Computed values

Task: estimate the GGA-PBEsol result for CdMg$_3$S$_4$ (P$\bar{4}$3m).
Answer: static relative permittivity 7

Task: estimate the GGA-PBEsol result for Cs3RbAs4H4 (P1) (remark: doubtful: it relaxed to a cell whose proportions differ from the given one's by over 8%).
Answer: static relative permittivity 9

Q: What does r²SCAN give for SnCd$_2$SiP$_4$ (I$\bar{4}$) (ε$_{biax}$ = +2.4% in the (110) plane, all other strains zero) (remark: doubtful)?
A: The static relative permittivity is 14.

Task: estimate the GGA-PBEsol result for BiYNa$_2$Se$_4$ (P2/m).
Answer: static relative permittivity 21

Q: What does GGA-PBEsol give for Sr$_3$Ra$_3$Se$_2$O$_4$ (P$\bar{1}$)?
A: The static relative permittivity is 18.

Task: estimate the r²SCAN result for NbLu$_2$KO$_6$ (R3).
Answer: static relative permittivity 14

Task: estimate the r2SCAN+D3(BJ) result for SnBa$_2$S$_4$ (Ama2).
Answer: static relative permittivity 11

Task: estimate the r2SCAN+D4 result for Zn$_3$CdS$_4$ (P$\bar{4}$m2).
Answer: static relative permittivity 9

Q: What does GGA-PBEsol give for Th$_2$NAsO (P3m1) (+0.5% (0001) biaxial strain) (remark: doubtful)?
A: The static relative permittivity is 26.

Task: estimate the r²SCAN result for Cu$_2$BeBr$_4$ (I$\bar{4}$2m).
Answer: static relative permittivity 6

Task: estimate the r²SCAN result for NbRbO$_3$ (R3m) (lattice parameters set to KNbO$_3$ values).
Answer: static relative permittivity 33
Measurements on unstrained NbRbO3 (Amm2) find a static permittivity of 76 (powder, 200 K, dielectric measurement).

Task: estimate the GGA-PBEsol result for LiTaIrIn (F-43m).
Answer: static relative permittivity 33

Task: estimate the GGA-PBEsol result for InAlN2 (P-4m2) (at 3 GPa) (remark: doubtful).
Answer: static relative permittivity 11

Q: What does GGA-PBEsol give for Be$_2$Cd$_2$S$_3$Se (Amm2)?
A: The static relative permittivity is 10.

Q: What does r²SCAN give for Cu$_3$FrS$_2$ (P$\bar{3}$m1)?
A: The static relative permittivity is 7.

Q: What does GGA-PBEsol give for CsHSe (R3m)?
A: The static relative permittivity is 6.

Q: What does r2SCAN+D3(BJ) give for Al$_4$Te$_4$BrClI$_2$ (P1)?
A: The static relative permittivity is 6.

Q: What does GGA-PBEsol give for PdP$_2$O$_6$ (Pmna)?
A: The static relative permittivity is 5.

Q: What does GGA-PBEsol give for Mg2Sn2Se3Te (Cm) (-2% biaxial strain in the (100) plane) (remark: doubtful)?
A: The static relative permittivity is 69.

Task: estimate the r²SCAN result for CsNaOsO4 (I-4).
Answer: static relative permittivity 4

Q: What does GGA-PBEsol give for KNa$_4$H$_5$ (R$\bar{3}$m)?
A: The static relative permittivity is 10.

Task: estimate the GGA-PBEsol result for AlTaO4 (P2/c) (on the lattice of AlVO4).
Answer: static relative permittivity 19

Task: estimate the r²SCAN result for Al$_4$Si$_4$AsP$_3$ (Cm).
Answer: static relative permittivity 11

Task: estimate the GGA-PBEsol result for SrB$_2$Se$_4$ (Cccm).
Answer: static relative permittivity 9